{"compound": "ordered CdSiAs0.5P1.5", "space_group": "C2", "method": "Boltzmann equation in r2SCAN", "relative coherence contribution to the lattice thermal conductivity at 300 K (BTE, r2SCAN) [%]": 0.73, "κ_L,max/κ_L,min at 300 K (r2SCAN, BTE)": 1.08, "κ_lat along the lowest-conductivity axis (T = 300 K, BTE, r²SCAN) [W/(m·K)]": 9.74, "average phonon linewidth-to-frequency ratio at 300 K from the Boltzmann transport equation with r2SCAN [%]": 0.94, "r2SCAN BTE lattice thermal conductivity at 300 K, averaged over x, y and z [W/(m·K)]": 10.10}
{"compound": "LiNdO2", "space_group": "P21/c", "method": "Boltzmann equation in r2SCAN", "relative coherence contribution to the lattice thermal conductivity at 300 K (BTE, r2SCAN) [%]": 21.00, "κ_L,max/κ_L,min at 300 K (r2SCAN, BTE)": 1.40, "κ_lat along the lowest-conductivity axis (T = 300 K, BTE, r²SCAN) [W/(m·K)]": 2.46, "average phonon linewidth-to-frequency ratio at 300 K from the Boltzmann transport equation with r2SCAN [%]": 6.80, "lattice thermal conductivity (κ_xx + κ_yy + κ_zz)/3 at 300 K in r2SCAN [W/(m·K)]": 2.9}
{"compound": "SnS2", "space_group": "Fd-3m", "lab value": "SnS2 (P-3m1): thermal conductivity = 3.45 W/(m K) (nanostructure, 16 nm, in the basal plane, 295 K, microfabricated thermoelectric measurement platform)", "method": "Boltzmann equation in r2SCAN", "relative coherence contribution to the lattice thermal conductivity at 300 K (BTE, r2SCAN) [%]": 5.00, "κ_L,max/κ_L,min at 300 K (r2SCAN, BTE)": 1.00, "κ_lat along the lowest-conductivity axis (T = 300 K, BTE, r²SCAN) [W/(m·K)]": 6.50, "average phonon linewidth-to-frequency ratio at 300 K from the Boltzmann transport equation with r2SCAN [%]": 1.90, "r2SCAN BTE lattice thermal conductivity at 300 K, averaged over x, y and z [W/(m·K)]": 6.50}
{"compound": "CaMg2Bi2", "space_group": "P-3m1", "lab value": "thermal conductivity = 2.9 W/(m K) (polycrystal, 302 K, less the electrons' part)", "method": "Boltzmann equation in r2SCAN+rVV10", "relative coherence contribution to the lattice thermal conductivity at 300 K (BTE, r2SCAN) [%]": 1.00, "κ_L,max/κ_L,min at 300 K (r2SCAN, BTE)": 1.01, "κ_lat along the lowest-conductivity axis (T = 300 K, BTE, r²SCAN) [W/(m·K)]": 5.06, "average phonon linewidth-to-frequency ratio at 300 K from the Boltzmann transport equation with r2SCAN [%]": 1.40, "mean phonon thermal conductivity κ_ph at 300 K calculated using r2SCAN with van der Waals corrections [W/(m·K)]": 5.08}
{"compound": "alpha-Y2Si2O7", "space_group": "P-1", "method": "Boltzmann equation in r2SCAN", "relative coherence contribution to the lattice thermal conductivity at 300 K (BTE, r2SCAN) [%]": 27.30, "average phonon linewidth-to-frequency ratio at 300 K from the Boltzmann transport equation with r2SCAN [%]": 2.16}
{"compound": "CdIn2GeN4", "space_group": "Pnma", "method": "Boltzmann equation in r2SCAN", "relative coherence contribution to the lattice thermal conductivity at 300 K (BTE, r2SCAN) [%]": 0.87, "κ_L,max/κ_L,min at 300 K (r2SCAN, BTE)": 1.29, "κ_lat along the lowest-conductivity axis (T = 300 K, BTE, r²SCAN) [W/(m·K)]": 19.79, "average phonon linewidth-to-frequency ratio at 300 K from the Boltzmann transport equation with r2SCAN [%]": 0.61, "lattice thermal conductivity (κ_xx + κ_yy + κ_zz)/3 at 300 K in r2SCAN [W/(m·K)]": 22.6}
{"compound": "ZrNiSn half-Heusler", "lab value": "thermal conductivity = 8.8 W/(m K) (half-Heusler, 298 K)", "method": "Boltzmann equation in r2SCAN", "relative coherence contribution to the lattice thermal conductivity at 300 K (BTE, r2SCAN) [%]": 0.68, "κ_L,max/κ_L,min at 300 K (r2SCAN, BTE)": 1.00, "κ_lat along the lowest-conductivity axis (T = 300 K, BTE, r²SCAN) [W/(m·K)]": 17.89, "average phonon linewidth-to-frequency ratio at 300 K from the Boltzmann transport equation with r2SCAN [%]": 0.53, "lattice thermal conductivity (κ_xx + κ_yy + κ_zz)/3 at 300 K in r2SCAN [W/(m·K)]": 17.89}
{"compound": "GaPSe4", "space_group": "P-42c", "method": "Boltzmann equation in r2SCAN+rVV10", "relative coherence contribution to the lattice thermal conductivity at 300 K (BTE, r2SCAN) [%]": 10.00, "κ_L,max/κ_L,min at 300 K (r2SCAN, BTE)": 4.03, "κ_lat along the lowest-conductivity axis (T = 300 K, BTE, r²SCAN) [W/(m·K)]": 0.59, "average phonon linewidth-to-frequency ratio at 300 K from the Boltzmann transport equation with r2SCAN [%]": 2.40, "r2SCAN BTE lattice thermal conductivity at 300 K, averaged over x, y and z [W/(m·K)]": 1.79}
{"compound": "Sn4WO11", "space_group": "P-1", "method": "Boltzmann equation in r2SCAN", "relative coherence contribution to the lattice thermal conductivity at 300 K (BTE, r2SCAN) [%]": 3.20, "κ_L,max/κ_L,min at 300 K (r2SCAN, BTE)": 1.77, "κ_lat along the lowest-conductivity axis (T = 300 K, r²SCAN) [W/(m·K)]": 8.80, "average phonon linewidth-to-frequency ratio at 300 K from the Boltzmann transport equation with r2SCAN [%]": 0.95, "r2SCAN BTE lattice thermal conductivity at 300 K, averaged over x, y and z [W/(m·K)]": 12.42}
{"compound": "AgCu2Sc3Se6", "space_group": "C2/m", "method": "Boltzmann equation in r2SCAN", "relative coherence contribution to the lattice thermal conductivity at 300 K (BTE, r2SCAN) [%]": 34.00, "average phonon linewidth-to-frequency ratio at 300 K from the Boltzmann transport equation with r2SCAN [%]": 7.50}
{"compound": "Pr2O2S", "space_group": "P6_3/mmc", "method": "Boltzmann equation in r2SCAN+rVV10", "relative coherence contribution to the lattice thermal conductivity at 300 K (BTE, r2SCAN) [%]": 1.00, "κ_L,max/κ_L,min at 300 K (r2SCAN, BTE)": 1.52, "κ_lat along the lowest-conductivity axis (T = 300 K, BTE, r²SCAN) [W/(m·K)]": 10.99, "average phonon linewidth-to-frequency ratio at 300 K from the Boltzmann transport equation with r2SCAN [%]": 1.00, "mean phonon thermal conductivity κ_ph at 300 K calculated using r2SCAN with van der Waals corrections [W/(m·K)]": 14.8}
{"compound": "γ-TaON", "method": "Boltzmann equation in r2SCAN", "relative coherence contribution to the lattice thermal conductivity at 300 K (BTE, r2SCAN) [%]": 4.31, "κ_L,max/κ_L,min at 300 K (r2SCAN, BTE)": 1.84, "κ_lat along the lowest-conductivity axis (T = 300 K, BTE, r²SCAN) [W/(m·K)]": 6.68, "r2SCAN average phonon linewidth-to-frequency ratio at 300 K [%]": 1.9, "r2SCAN BTE lattice thermal conductivity at 300 K, averaged over x, y and z [W/(m·K)]": 8.63}
{"compound": "CrSiS3", "space_group": "P-1", "method": "Boltzmann equation in r2SCAN+rVV10", "relative coherence contribution to the lattice thermal conductivity at 300 K (BTE, r2SCAN) [%]": 11.44, "average phonon linewidth-to-frequency ratio at 300 K from the Boltzmann transport equation with r2SCAN [%]": 2.83}
{"compound": "AgCuGa2Se4", "space_group": "I-4", "method": "Boltzmann equation in r2SCAN", "relative coherence contribution to the lattice thermal conductivity at 300 K (BTE, r2SCAN) [%]": 5.31, "κ_L,max/κ_L,min at 300 K (r2SCAN, BTE)": 1.06, "κ_lat along the lowest-conductivity axis (T = 300 K, BTE, r²SCAN) [W/(m·K)]": 2.10, "average phonon linewidth-to-frequency ratio at 300 K from the Boltzmann transport equation with r2SCAN [%]": 3.44, "lattice thermal conductivity (κ_xx + κ_yy + κ_zz)/3 at 300 K in r2SCAN [W/(m·K)]": 2.2}
{"compound": "NaRhGeO4", "space_group": "Pmmn", "method": "Boltzmann equation in r2SCAN", "relative coherence contribution to the lattice thermal conductivity at 300 K (BTE, r2SCAN) [%]": 4.34, "ratio of the largest to the smallest principal lattice thermal conductivity at 300 K calculated with r2SCAN": 7.2, "κ_lat along the lowest-conductivity axis (T = 300 K, r²SCAN) [W/(m·K)]": 2.17, "r2SCAN average phonon linewidth-to-frequency ratio at 300 K [%]": 1.5, "r2SCAN BTE lattice thermal conductivity at 300 K, averaged over x, y and z [W/(m·K)]": 10.54}
{"compound": "CuIn3P2Te2", "space_group": "P-4m2", "method": "Boltzmann equation in r2SCAN+rVV10", "relative coherence contribution to the lattice thermal conductivity at 300 K (BTE, r2SCAN) [%]": 0.46, "κ_L,max/κ_L,min at 300 K (r2SCAN, BTE)": 1.58, "κ_lat along the lowest-conductivity axis (T = 300 K, BTE, r²SCAN) [W/(m·K)]": 7.88, "average phonon linewidth-to-frequency ratio at 300 K from the Boltzmann transport equation with r2SCAN [%]": 0.80, "mean phonon thermal conductivity κ_ph at 300 K calculated using r2SCAN with van der Waals corrections [W/(m·K)]": 10.93}
{"compound": "PtSe", "space_group": "P42/mmc", "method": "Boltzmann equation in r2SCAN", "relative coherence contribution to the lattice thermal conductivity at 300 K (BTE, r2SCAN) [%]": 0.20, "κ_L,max/κ_L,min at 300 K (r2SCAN, BTE)": 1.15, "κ_lat along the lowest-conductivity axis (T = 300 K, BTE, r²SCAN) [W/(m·K)]": 34.49, "r2SCAN average phonon linewidth-to-frequency ratio at 300 K [%]": 0.3, "r2SCAN BTE lattice thermal conductivity at 300 K, averaged over x, y and z [W/(m·K)]": 37.91}
{"compound": "CaPt3O6", "space_group": "C2/m", "method": "Boltzmann equation in r2SCAN", "relative coherence contribution to the lattice thermal conductivity at 300 K (BTE, r2SCAN) [%]": 0.98, "κ_L,max/κ_L,min at 300 K (r2SCAN, BTE)": 4.39, "κ_lat along the lowest-conductivity axis (T = 300 K, BTE, r²SCAN) [W/(m·K)]": 6.09, "average phonon linewidth-to-frequency ratio at 300 K from the Boltzmann transport equation with r2SCAN [%]": 0.84, "r2SCAN BTE lattice thermal conductivity at 300 K, averaged over x, y and z [W/(m·K)]": 18.48}
{"compound": "LuGaO3", "space_group": "R-3", "method": "Boltzmann equation in r2SCAN", "relative coherence contribution to the lattice thermal conductivity at 300 K (BTE, r2SCAN) [%]": 5.80, "κ_L,max/κ_L,min at 300 K (r2SCAN, BTE)": 1.08, "κ_lat along the lowest-conductivity axis (T = 300 K, BTE, r²SCAN) [W/(m·K)]": 6.74, "average phonon linewidth-to-frequency ratio at 300 K from the Boltzmann transport equation with r2SCAN [%]": 2.72, "lattice thermal conductivity (κ_xx + κ_yy + κ_zz)/3 at 300 K in r2SCAN [W/(m·K)]": 6.9}
{"compound": "Be6Al6C3Se5S4", "space_group": "P2", "method": "Boltzmann equation in r2SCAN", "relative coherence contribution to the lattice thermal conductivity at 300 K (BTE, r2SCAN) [%]": 1.59, "average phonon linewidth-to-frequency ratio at 300 K from the Boltzmann transport equation with r2SCAN [%]": 0.37, "lattice thermal conductivity (κ_xx + κ_yy + κ_zz)/3 at 300 K in r2SCAN [W/(m·K)]": 24.3}
{"compound": "AgZn2BO4", "space_group": "I-42m", "method": "Boltzmann equation in r2SCAN", "relative coherence contribution to the lattice thermal conductivity at 300 K (BTE, r2SCAN) [%]": 3.11, "κ_L,max/κ_L,min at 300 K (r2SCAN, BTE)": 1.38, "κ_lat along the lowest-conductivity axis (T = 300 K, BTE, r²SCAN) [W/(m·K)]": 5.32, "average phonon linewidth-to-frequency ratio at 300 K from the Boltzmann transport equation with r2SCAN [%]": 1.99, "lattice thermal conductivity (κ_xx + κ_yy + κ_zz)/3 at 300 K in r2SCAN [W/(m·K)]": 6.7}
{"compound": "Ag2PdO3", "space_group": "C2/m", "method": "Boltzmann equation in r2SCAN", "relative coherence contribution to the lattice thermal conductivity at 300 K (BTE, r2SCAN) [%]": 6.38, "κ_L,max/κ_L,min at 300 K (r2SCAN, BTE)": 3.35, "κ_lat along the lowest-conductivity axis (T = 300 K, BTE, r²SCAN) [W/(m·K)]": 1.86, "average phonon linewidth-to-frequency ratio at 300 K from the Boltzmann transport equation with r2SCAN [%]": 2.28, "r2SCAN BTE lattice thermal conductivity at 300 K, averaged over x, y and z [W/(m·K)]": 3.59}
{"compound": "AgCuAl2S4", "space_group": "I-42m", "method": "Boltzmann equation in r2SCAN", "relative coherence contribution to the lattice thermal conductivity at 300 K (BTE, r2SCAN) [%]": 4.46, "κ_L,max/κ_L,min at 300 K (r2SCAN, BTE)": 2.09, "κ_lat along the lowest-conductivity axis (T = 300 K, BTE, r²SCAN) [W/(m·K)]": 1.99, "average phonon linewidth-to-frequency ratio at 300 K from the Boltzmann transport equation with r2SCAN [%]": 3.33, "lattice thermal conductivity (κ_xx + κ_yy + κ_zz)/3 at 300 K in r2SCAN [W/(m·K)]": 3.4}
{"compound": "Ge6W8Mo3As6Te5Se2S15", "space_group": "P3", "method": "Boltzmann equation in r2SCAN+rVV10", "relative coherence contribution to the lattice thermal conductivity at 300 K (BTE, r2SCAN) [%]": 2.00, "average phonon linewidth-to-frequency ratio at 300 K from the Boltzmann transport equation with r2SCAN [%]": 0.60, "mean phonon thermal conductivity κ_ph at 300 K calculated using r2SCAN with van der Waals corrections [W/(m·K)]": 22.6}